With DFT (PBE), we obtain for MgBaF2Cl2 in Cm a volume of 22.0 Å³ per atom.
With PET-MAD-S 1.6 (machine-learned potential), we obtain for InSc3N4 in P4/mmm a volume of 11.6 Å³ per atom.
With CHGNet 0.3.0 (machine-learned potential), we obtain for CoAgAl in P3m1 (+1.6% biaxial strain in the (0001) plane) a volume of 14.8 Å³ per atom.
Calculations on Al2FeRu in P4/mmm (6 GPa) with DFT (PBE) yield a volume of 12.5 Å³ per atom.
Calculations on BiCd4YO4 in P4/mmm with r2SCAN meta-GGA yield a volume of 18.3 Å³ per atom.
With GFN1-xTB (tight binding), we obtain for Mo3NbS7Se in P3m1 (biaxially strained by +1% in the (0001) plane) (remark: doubtful: it relaxed to a cell whose proportions differ from the given one's by over 8%) a volume of 17.9 Å³ per atom.
With r2SCAN meta-GGA, we obtain for Ge5SnN8 in Pm a volume of 13.0 Å³ per atom.
With DFT (PBEsol), we obtain for Al4Ga4P7Sb in Pm a volume of 21.2 Å³ per atom.
Calculations on SnCSi6 in P-42m (under uniaxial strain of +2.25% in the [001] direction) with SevenNet-l3i5 (machine-learned potential) yield a volume of 19.1 Å³ per atom.
Experimentally, unstrained RuSrO3 (Pnma) has a volume of 12.08 Å³/atom (diffraction). With DFT (PBEsol), we obtain for tetragonal perovskite RuSrO3 in I4/mcm (under uniaxial strain of +2.4% in the [100] direction) a volume of 12.0 Å³ per atom.
Calculations on Cd7HgS6Te2 in P3m1 (biaxially strained by +2% in the (0001) plane) with Stillinger-Weber (force field) yield a volume of 27.6 Å³ per atom.
Calculations on MnSnNP in P3m1 with DFT (PBEsol) yield a volume of 16.1 Å³ per atom.
Calculations on InCuAg2 in P4/mmm with MACE-MPA-0 (machine-learned potential) yield a volume of 17.5 Å³ per atom.
With BLYP, we obtain for GeSiO4 in Cc a volume of 15.4 Å³ per atom.
Calculations on MoTi in Pm-3m with DFT-LDA yield a volume of 14.8 Å³ per atom.
Measurements on unstrained MoN (P63mc) find a volume of 10.01 Å³/atom (diffraction). Calculations on NiAs-type MoN (under uniaxial strain of +0.75% in the [0001] direction) with DFT-LDA yield a volume of 9.7 Å³ per atom.